Simulation summary

[DFT-LDA] Zn2SO4 (P2/c): average volume per atom = 13 Å^3/atom
[optB86b-vdW] TiTaRuAl (F-43m), P = 2 GPa: average volume per atom = 15 Å^3/atom
[GFN1-xTB (tight binding)] SiGe (Cm), -0.8% isotropic strain within the (010) plane: average volume per atom = 23 Å^3/atom
[revPBE] Co3PdNi2 (P3m1): average volume per atom = 12 Å^3/atom
[PET-OMat-S (machine-learned potential)] SiC (P-6m2): average volume per atom = 9 Å^3/atom [experimental value: SiC (R3m): volume = 10.33 Å³/atom (diffraction)]
[GGA-PBEsol] B6N5P (Cm), -1% isotropic strain within the (010) plane: average volume per atom = 7 Å^3/atom
[GFN1-xTB (tight binding)] GaP (R-3m), P = 12 GPa: average volume per atom = 20 Å^3/atom [experimental value: GaP (F-43m) at ambient pressure: volume = 20.24 Å³/atom (diffraction)]
[PET-OMAD-S (machine-learned potential)] InGa2Al2As5 (Cm), -2% uniaxial strain along [010]: average volume per atom = 24 Å^3/atom